DFT results

Q: What does DFT-PBEsol give for YCrF<sub>6</sub> [R-3, rhombohedral]?
A: The average volume per atom is 16.7 Å³/atom.

Task: estimate the AFQMC result for NaBeAs [P63/mmc].
Answer: E<sub>coh</sub> per atom 3.030 eV/atom

Q: What does SevenNet-0+D3(BJ) (machine-learned potential) give for scheelite-type scandium vanadate (under biaxial strain of -1.5% in the (001) plane)?
A: The average volume per atom is 10.5 Å³/atom.
As measured, unstrained ScVO4 (I41/amd) has a volume of 11.72 Å³/atom (diffraction).

Q: What does DFT-r2SCAN give for NaScBi<sub>2</sub>O<sub>6</sub> [R3, rhombohedral] (under biaxial strain of -1.5% in the (0001) plane)?
A: The average volume per atom is 13.8 Å³/atom.

Task: estimate the DFT-HSE06 result for Mg<sub>2</sub>HgZn<sub>2</sub>Se<sub>5</sub> [R3m, rhombohedral].
Answer: lowest q = 0 optical phonon frequency ν<sub>opt</sub> (minus sign if imaginary) 24.05 cm⁻¹

Q: What does PET-MAD-S 1.6 (machine-learned potential) give for Cs2TeI6 [Fm-3m]?
A: The formation energy is -1.12 eV/atom.

Task: estimate the r2SCAN+rVV10 result for TaGaSeCl<sub>4</sub> [C2, monoclinic] (uniaxial ε_[100] = -3%, ε<sub>⊥</sub> = 0).
Answer: strain energy 2.704 meV/atom and stress along the uniaxial loading direction (positive for tension) -1.180 GPa

Q: What does HISS give for InGa<sub>3</sub>VSb<sub>5</sub> [R3m, rhombohedral]?
A: The maximum atom-resolved spin moment is 2.239 Bohr magnetons.